trigonal ScPbIO6 (P312); MACE-MPA-0 (machine-learned potential); elastic stiffness coefficient c44: 34.29 GPa; Poisson's ratio (Voigt–Reuss–Hill average): 0.302; aggregate compressional wave velocity VP: 4.842 km/s; polycrystalline transverse sound velocity: 2.579 km/s; θD^el: 344.8 K
triclinic C24H12Cl4N4O2S8 (P-1); rVV10; mean atomic volume: 12.7 A^3/atom; vs expt.: volume = 13.26 Å³/atom (293 K, diffraction)
half-Heusler ScNiSb (F-43m); DFT (PBEsol); Voigt–Reuss–Hill shear modulus: 73.87 GPa; isotropic Young's modulus in the Voigt–Reuss–Hill (VRH) scheme: 182.8 GPa; elastic stiffness coefficient c11: 219.8 GPa; elastic stiffness coefficient c12: 64.00 GPa; elastic stiffness coefficient c44: 71.29 GPa
hexagonal Hf4Si2GeZn (P-6m2); hybrid DFT (HSE06); lowest zone-center optical phonon frequency (negative if imaginary): 57.02 cm^-1
monoclinic TiMo3SSe7 (Pm); DFT (r2SCAN) (remark: doubtful: it includes the strain energy of another functional's geometry); formation energy per atom: -0.83 eV atom⁻¹
cubic ordered Si0.375Ge0.625 (P-43m); B3LYP; calculated min. direct gap: 1.674 eV
trigonal ytterbium oxyselenide (P-3m1), at a pressure of 3 GPa; PET-OMat-S (machine-learned potential); elastic stiffness coefficient c44: 83.56 GPa; Poisson's ratio (Voigt–Reuss–Hill average): 0.282; aggregate compressional wave velocity VP: 4.872 km/s; polycrystalline transverse sound velocity: 2.683 km/s; θD^el: 352.3 K
GaAl5As6 (Pmm2), at 1 GPa; DFT (PBEsol); mean atomic volume: 22.6 A^3/atom